Computed values

At the LDA level, CdO6Sn5 (space group Pm) shows a calculated lowest direct bandgap of 1.351 eV.
According to PBEsol, B1 BaSe has a calculated lowest direct bandgap of 1.999 eV. As measured, BaSe (Fm-3m) has a smallest direct gap of 3.66 eV (NaCl type, single crystal, 2 K, direct gap at X point).
At the PBE level, Hf3O8Zr (space group Amm2) shows a calculated lowest direct bandgap of 4.596 eV.
According to PBEsol, a 2D sheet of S2Zr (using the ZrSe2 cell parameters) has a calculated lowest direct bandgap of 1.008 eV.
At the B3LYP level, GeN4Si2 (space group Pm) (at 5 gigapascals) shows a calculated lowest direct bandgap of 5.835 eV.
At the GW (G₀W₀@PBE) level, S3SeSnZr (space group P3m1) (at 4.5 gigapascals) shows a calculated lowest direct bandgap of 1.854 eV.
According to HSE06@PBE, CO6Sn2 (space group C222) has a calculated lowest direct bandgap of 3.452 eV.
At the HSE06@PBE level, ClCsIK (space group P4/mmm) (at 0.5 gigapascals) shows a calculated lowest direct bandgap of 4.980 eV.
According to rev-vdW-DF2, HfNa2O4Sn (space group Cm) (using the Cu2SnHfO4 cell parameters) has a calculated lowest direct bandgap of 1.217 eV.
At the GW (G₀W₀@PBE) level, cubic diamond (C) (at 6 gigapascals) shows a calculated lowest direct bandgap of 7.397 eV. When C (Fd-3m) at ambient pressure is measured, the smallest direct gap is 7.3 eV (ultraviolet reflectance with Kramers-Kronig analysis).
At the PBEsol level, AlCu2O4Sc (space group P-6m2) (biaxially strained by +1.5% in the (11-20) plane) shows a calculated lowest direct bandgap of 2.054 eV.
According to HSE03, half-Heusler FeSbTa (space group F-43m) has a calculated lowest direct bandgap of 2.262 eV.
At the PBE level, rock-salt NY (uniaxially strained by +1.6% along [110]) shows a calculated lowest direct bandgap of 0.584 eV. Measurements on unstrained NY (Fm-3m) find a smallest direct gap of 1.45 eV (powder, optical absorption edge).
According to HSE06, P-AuBr has a calculated lowest direct bandgap of 2.218 eV.
According to PBEsol+D3(BJ), Cd2SeTe (space group P-4m2) (-4.5% equibiaxial strain in (001), other strain components zero) has a calculated lowest direct bandgap of 0.771 eV.
At the HSE06@PBE level, BaAl2HfO6 (space group R32) (at 4 GPa) shows a calculated lowest direct bandgap of 5.071 eV.
At the HSE06@PBE level, AgBr8In2Rb (space group P-1) (at 2 gigapascals) shows a calculated lowest direct bandgap of 2.045 eV.
According to HSE06, CrRuO3 (space group R3c) (remark: not the ground state) has a calculated lowest direct bandgap of 2.122 eV and a largest atomic spin magnetic moment of 2.783 μ_B.
At the HSE06 level, BiSbTe4Tl2 (space group C2/m) shows a calculated lowest direct bandgap of 0.393 eV.
At the PBE level, wurtzite AgI shows a calculated lowest direct bandgap of 1.365 eV. In the lab, it shows a band gap of 2.8 eV.
At the PBE0 level, C2SiTi (space group P6_3mc) shows a calculated lowest direct bandgap of 2.743 eV.
At the HSE06@PBE level, GeN4SiZn2 (space group P2_1) (biaxially strained by +0.5% in the (001) plane) shows a calculated lowest direct bandgap of 4.285 eV.
According to HSE06, Ag2S (space group Cmcm) (-1.5% biaxial strain in the (001) plane) has a calculated lowest direct bandgap of 2.265 eV. Experiment gives unstrained Ag2S (P21/c) a band gap of 1.1 eV (approximate).
At the r²SCAN level, Ba4InNbO8 (space group C2/m) (biaxially strained by +3% in the (100) plane) shows a calculated lowest direct bandgap of 3.261 eV.
At the mBJ level, HRb (space group Fm-3m) (using the KH cell parameters) shows a calculated lowest direct bandgap of 5.394 eV.
According to PBEsol, GeO6Ti2 (space group C222) has a calculated lowest direct bandgap of 3.665 eV.
According to PBE0, Ba3HfTi2O9 (space group Cmm2) has a calculated lowest direct bandgap of 4.758 eV.
According to HSE06@PBE, O3SrZr (space group Imma) (under +1.2% shear between [010] and [001]) has a calculated lowest direct bandgap of 5.653 eV.
According to HSE06@PBE, Bi2GeSb2Te7 (space group P-3m1) (+1.5% equibiaxial strain in (0001), other strain components zero) (remark: doubtful: the step to a band edge, which was taken from another method's bands, may not hold here) has a calculated lowest direct bandgap of 0.437 eV.
At the GW (G₀W₀@PBE) level, cristobalite-like BO4P shows a calculated lowest direct bandgap of 10.57 eV.
At the optB88-vdW level, a 2D sheet of Bi2InSbTe6 shows a calculated lowest direct bandgap of 0.875 eV.
At the HSE06+D3(BJ) level, ringwoodite (Mg2O4Si) (under +1.8% shear between [001] and [110]) shows a calculated lowest direct bandgap of 6.604 eV. In experiments on unstrained Mg2O4Si (forsterite, Pnma), the band gap is 8.7 eV (300 K, normal-incidence specular reflectance).